DFT results

- 3R-MoSe2 in R3m, +1.2% biaxial strain in the (0001) plane: GFN1-xTB (tight binding) (remark: doubtful: it relaxed to a cell whose proportions differ from the given one's by over 8%) volume 21 Å³/atom
- AuBiIn in F4̄3m, no. 216: LDA volume 25 Å³/atom
- ordered NaMg₀.₅Hg₀.₅F₃ in R3, no. 146, -1% uniaxial strain along [1-100]: PBEsol volume 13 Å³/atom
- GaAl₂BN₄ in Pm, no. 6: PBEsol volume 9 Å³/atom
- TlPN₂ in Fd3̄m, no. 227: PBEsol volume 13 Å³/atom
- BaTa₂Se₆ in P3̄1m, no. 162: HSE12s volume 30 Å³/atom
- ordered Cs₀.₅K₁.₅Pb₂O₃ in R3, no. 146: LDA volume 21 Å³/atom
- ordered In₀.₅Al₀.₅As₀.₅Sb₀.₅ in P222₁, no. 17: HSEsol volume 28 Å³/atom
- Ba₄PtP in P2/m, no. 10, +1% biaxial strain in the (010) plane: MACE-MPA-0 (machine-learned potential) volume 50 Å³/atom
- ordered Cd₀.₂₅Hg₀.₇₅S₀.₂₅Se₀.₅Te₀.₂₅ in Cm, no. 8: r²SCAN volume 30 Å³/atom
- ordered CaHgSi₀.₅Ge₀.₅ in P6̄m2, no. 187: MS0 volume 24 Å³/atom
- In₃AlN₃As in Cm, no. 8: r²SCAN volume 17 Å³/atom
- Ca₂Rh₂Ag in Immm, no. 71: PBEsol volume 21 Å³/atom
- Nb₃RuMo₄ in P4/mmm, no. 123: LDA volume 16 Å³/atom
- BaMgAsF in P4/nmm, no. 129: vdW-DF-C09 volume 23 Å³/atom
- Ni₄Mg₃In₅ in P4̄3m, no. 215: HISS volume 19 Å³/atom
- BaCuBSe₃ in C2/m, no. 12: PBEsol volume 23 Å³/atom
- YAg₂Si₂ in I4/mmm, no. 139: HSE06 volume 18 Å³/atom
- AlBNAs in Pmm2, no. 25: r²SCAN volume 12 Å³/atom
- YPdIn in P6̄2m, no. 189: HSE06 volume 22 Å³/atom
- Cu3AsS4 in Pmn21, +1% biaxial strain in the (100) plane: HSE12s volume 19 Å³/atom; vs lab value: unstrained Cu3AsS4 (Pmn21): volume = 18.46 Å³/atom (diffraction)
- Al₄Ga₂N₃P₃ in Cm, no. 8: r²SCAN+D3(BJ) volume 15 Å³/atom
- MgCd₂WO₆ in R3, no. 146: HSE06 volume 12 Å³/atom
- MnWV₄ in F4̄3m, no. 216: MACE-MPA-0 (machine-learned potential) volume 14 Å³/atom